Calculated properties

Within PBE+D3(BJ), Al2SeS [P-6m2] (+0.8% biaxial strain in the (0001) plane) (remark: without LO-TO splitting) is found to have a highest phonon wavenumber at q = 0 (without LO–TO splitting) of 479 1/cm.
Si4CGe3 [Amm2] (+3% uniaxial strain along [100]) was studied in PBEsol, where its unit-cell parameter a equals 3.821 Å, its unit-cell parameter b equals 7.464 Å, its unit-cell edge length c equals 10.38 Å, its D_calc equals 3.841 g/cm³, its mean nearest-neighbor separation equals 2.169 Å and its minimum first-shell distance around Ge equals 2.309 Å.
GaBNAs [P-6m2] (under 2 GPa) was studied in PBE+D3(BJ), where its cell volume per atom equals 16 A^3/atom.
Within GFN1-xTB (tight binding), ordered Sn0.125Si0.375Ge0.5 [Amm2] (under biaxial strain of -3% in the (010) plane) is found to have a cell volume per atom of 23 A^3/atom.
ordered Mg1.5Zn0.5SiO4 [R-3m] was studied in PBEsol, where its formation enthalpy equals -2.6 eV per atom.
zincblende CdSe was studied in r2SCAN, where its cell volume per atom equals 29 A^3/atom. In experiments on CdSe (P63mc), the volume is 28.05 Å³/atom (diffraction).
ordered Mg0.25Zn0.75S [Pmm2] (under biaxial strain of +1% in the (001) plane) was studied in SevenNet-0 (machine-learned potential), where its cell volume per atom equals 21 A^3/atom.
Within SevenNet-l3i5+D3(BJ) (machine-learned potential), YSc4GaN6 [P4mm] (+1% uniaxial strain along [001]) is found to have a ΔE vs. the undeformed cell of 0.607 meV atom⁻¹ and a uniaxial normal stress (compression negative) of 1.552 GPa.